First-principles data

At the r²SCAN+rVV10 level, monoclinic NiSbSe4 in C2/m shows a volume of 22.4 Å³/atom. At the DFT-HSE06 level, tetragonal Pb2CdBi2 in I4/mmm (remark: doubtful: it relaxed to a cell whose proportions differ from the given one's by over 8%) shows a volume of 37.1 Å³/atom. At the DFT-PBEsol level, tetragonal Cu2MnHfS4 in I-42m (-1% (010) biaxial strain) shows a volume of 19.2 Å³/atom. At the PET-OMAD-S (machine-learned potential) level, monoclinic HfTa4C3N in Cm (+0.5% uniaxial strain parallel to [100]) shows a volume of 12.1 Å³/atom. At the HISS level, Mo2Ag2CuAl3 in P4mm shows a volume of 15.1 Å³/atom. At the DFT-PBEsol level, orthorhombic Mo2WCo5Ni4 in Pmm2 shows a volume of 11.3 Å³/atom. According to DFT-r2SCAN, PbAg2GeO4 in I222 (at 8 GPa) has a volume of 13.8 Å³/atom. According to DFT-r2SCAN, Li2HgSnS2Te2 in P1 has a volume of 28.4 Å³/atom. According to OFR2, tetragonal Zr2TiSi2 in P4/mbm has a volume of 17.4 Å³/atom. According to DFT-r2SCAN, trigonal Hf3O in P-31c has a volume of 17.0 Å³/atom. At the DFT-PBEsol level, orthorhombic BaCeAuTe3 in Cmcm shows a volume of 31.7 Å³/atom. According to PET-OMAD-S (machine-learned potential), Zr3TiAs4 in P3m1 (at 7.5 GPa) has a volume of 18.1 Å³/atom. According to EAM (force field), Co4FePtNi12 in P-1 (+2% uniaxial strain along [100]) has a volume of 11.2 Å³/atom. According to DFT-PBEsol, cubic V3Au in Pm-3m has a volume of 14.1 Å³/atom. As measured, V3Au (Pm-3m) has a volume of 15.57 Å³/atom (diffraction). At the DFT-HSE06 level, tetragonal K2NaSbO4 in I-4 (remark: doubtful: it relaxed to a cell whose proportions differ from the given one's by over 8%) shows a volume of 19.2 Å³/atom. According to DFT-PBEsol, monoclinic Hg3Zn2CdS3Se3 in Cm has a volume of 24.8 Å³/atom.